DFT results

Bi2Cu2O2SSe (space group P4mm, #99) | HISS | calculated bandgap energy: 1.7 eV [measured: BiCuOS0.5Se0.5 (alloy, P4/nmm): band gap 0.89 eV (infrared diffuse reflectance)]
AlLiTe2 (space group I-42d, #122), (110) surface, 15.7-Å-thick slab | LAK | EA: 3.3 eV
ReSeTe (space group P-1, #2) | rVV10 | volume: 24 Å^3/atom
Fe2Pt2Ni3 (space group C2/m), (100) surface, 8.1 Å film | GGA-PBEsol | surface energy: 2.6 J/m²
ordered CaSnAs0.5P0.5 (space group P4mm, #99), (110) surface, 5.9-Å-thick slab | PET-OMAD-S (machine-learned potential) | surface energy: 0.4 J/m²
HfGe2SiO8 (space group Pm, #6), neutral Si vacancy defect, supercell of 48 atoms | DD-r2SCANH | calculated highest occupied to lowest unoccupied eigenvalue gap: 3.003 eV | net μ_spin per cell: 4 Bohr magnetons | highest spin magnetic moment among all atomic sites: 0.732 Bohr magnetons
Sr2Ag3In6 (space group P31m), neutral H interstitial, 33-atom cell, from the pure elements | r²SCAN | ΔEf: 0.4 eV
PuOBr (space group P4/nmm, #129) | PBEsol+SOC (remark: doubtful) | mean density of states in a window of roughly ±0.2 eV centred on EF: 1.787 states/eV per atom
SnZrS2Te2 (space group Pm, #6), 2D slab, thickness of 2 layers | rVV10 (remark: doubtful) | electron work function: 5.7 eV
Sn4La3Ca3 (space group Amm2, #38), Y atom occupying a La lattice site (site 1 of 2), 1 out of 9 | GGA-PBEsol | mean density of states in a window of roughly ±0.4 eV centred on EF: 0.653 states/eV per atom
PtRu (space group P-6m2, #187), (11-20) surface, 6.9-Å-thick slab | WC | electron work function: 5.1 eV
MoSc6As2 (space group P-62m, #189) | r²SCAN | ΔHf: -0.8 eV/atom
In8Au (space group I4/mmm, #139) | WC (remark: doubtful: it includes the strain energy of another functional's geometry) | ΔHf: 0.0 eV/atom
FeCo3Ni4 (space group R3m) | r²SCAN | volume: 11 Å^3/atom
V7Ti (space group R-3m, #166), Hf atom occupying a Ti lattice site, 1 out of 4 | GGA-PBEsol | substitution energy E_sub: 0.5 eV
Pt8Co7Fe (space group C2/m, #12), Ru atom occupying a Co lattice site (site 4 of 4), 1 out of 21 | GGA-PBEsol | mean density of states in a window of roughly ±0.4 eV centred on EF: 1.143 states/eV per atom | spin polarization ratio near the Fermi energy: -48.33 % | net μ_spin per cell: 54.17 Bohr magnetons | highest spin magnetic moment among all atomic sites: 2.987 Bohr magnetons
ZnAu4LaMg2 (space group R-3m, #166) | r²SCAN | mean density of states in a window of roughly ±0.2 eV centred on EF: 0.458 states/eV per atom
CuNiSb2 (space group P-3m1, #164), (11-20) surface, 4.0-Å-thick slab | r²SCAN | electron work function: 4.4 eV
W5V4 (space group I4/mmm, #139), neutral antisite W on the vanadium sublattice, 27-atom simulation cell, W-rich chemical potentials | GGA-PBEsol | ΔEf: -0.3 eV
Cu4Sc3Si4 (space group C2/m, #12), Pb atom occupying a Si lattice site (3-fold site), 1 out of 12 | r2SCAN+SOC | mean density of states in a window of roughly ±0.4 eV centred on EF: 0.241 states/eV per atom
TiNb2Ga3 (space group P2/m) | MACE-MPA-0 (machine-learned potential) | volume: 16 Å^3/atom
ordered Ga3.5Al0.5N3P (space group P3m1, #156), Sn atom occupying a P lattice site (next to 1 Al and 3 Ga), 1 out of 8 | r2SCAN+SOC | mean density of states in a window of roughly ±0.4 eV centred on EF: 0.070 states/eV per atom
GaTi3 (space group Pmmn, #59), (100) surface, 4.6-Å-thick slab | HISS | electron work function: 4.6 eV
HgRbF2Br (space group P21/m, #11), (110) surface, 15.6-Å-thick slab | LDA | EA: 4.1 eV
Mo3PtSeS3Te4 (space group R3m) | PET-MAD-S 1.6 (machine-learned potential) | elastic constant C44: 28.73 GPa | ω_max(Γ) of the simulation cell: 415.4 cm⁻¹ | mixing enthalpy with respect to R3m Mo3PtS4Te4 and R3m Mo3PtSe4Te4: 8.273 meV atom⁻¹ | νH: 0.290 | longitudinal wave velocity of the polycrystalline aggregate: 3.838 km s⁻¹ | isotropic aggregate VS: 2.089 km s⁻¹
half-Heusler RhScTe, Ir atom occupying a Rh lattice site, 1 out of 8 | HSE | calculated maximum gap around the Fermi energy: 0.939 eV | calculated highest occupied to lowest unoccupied eigenvalue gap: 0.939 eV
ordered Mg0.125Zn0.875Se0.125Te0.875 (space group Cm, #8), neutral interstitial Te, supercell of 32 atoms | B3PW91 | calculated maximum gap around the Fermi energy: 1.798 eV | calculated highest occupied to lowest unoccupied eigenvalue gap: 1.798 eV
LaCaPTe (space group R3m, #160), (11-20) surface, 10.8-Å-thick slab | mBEEF | EA: 3.0 eV
Mo3TaS6Te2 (space group Cm, #8) | r²SCAN | mean density of states in a window of roughly ±0.4 eV centred on EF: 0.272 states/eV per atom
ordered Hf0.375Zr0.375Ti0.25N (space group Cm, #8), neutral N vacancy defect (next to 2 Ti and 4 Zr), 48-site supercell, all Δμ = 0 relative to the elemental phases | r²SCAN | ΔEf: 3.4 eV
TiSe2 (space group C2/m), Ta substituting for Ti, 1 in 12 | HSEsol | mean density of states in a window of roughly ±0.4 eV centred on EF: 0.237 states/eV per atom
Be2SSe (space group I-42d), As substituting for S, 1 in 8 | HSE (remark: doubtful: differences from other cells or methods may come from unequal k-meshes, smearings or other settings) | calculated maximum gap around the Fermi energy: 2.159 eV | net μ_spin per cell: 1 Bohr magnetons | highest spin magnetic moment among all atomic sites: 0.299 Bohr magnetons